Calculated properties

formula & symmetry & case & theory & remark & volume [Å³/atom] & measured \\
\hline
Ni$_7$Nb & P$\bar{6}$m2 & - & SevenNet-l3i5 (machine-learned potential) & - & 11.5 & - \\
Al$_4$Co$_4$TaTi$_3$ & Pmm2 & (001) plane strained biaxially by +1% & DFT-PBEsol & - & 13.6 & - \\
HfCr3C2N2 & C2/m & - & PET-OMat-S (machine-learned potential) & - & 9.5 & - \\
Hg$_2$U & P6/mmm & - & MACE-MPA-0 (machine-learned potential) & - & 23.1 & volume = 23.00 Å³/atom (diffraction) \\
MoN & Pnma & -1.6% uniaxial strain parallel to [001] & DFT-PBEsol & - & 9.8 & unstrained MoN (P63mc): volume = 10.01 Å³/atom (diffraction) \\
Ti2Al & Cmcm & - & DFT-PBEsol & - & 16.1 & - \\
As4SO7 & P-1 & - & SevenNet-0+D3(BJ) (machine-learned potential) & - & 16.8 & - \\
Cu$_3$CoTi$_4$ & I4mm & (001) plane strained biaxially by +0.8% & hybrid DFT (HSE06) & - & 14.0 & - \\
AsSF & P2$_1$ & - & HSE06+D3(BJ) & - & 19.0 & - \\
CaTi2O4-type Fe$_3$O$_4$ & - & external pressure of 15 GPa & PET-OMat-S (machine-learned potential) & not the ground state & 9.5 & Fe3O4 (Fd-3m) at ambient pressure: volume = 10.56 Å³/atom (diffraction) \\
AlWO$_4$ & Cmmm & (001) plane strained biaxially by -0.75% & hybrid DFT (HSE06) & - & 9.7 & unstrained AlWO4 (C2/m): volume = 9.78 Å³/atom (diffraction) \\
Pd$_2$Mo & Cmcm & - & PET-OMat-S (machine-learned potential) & - & 15.1 & - \\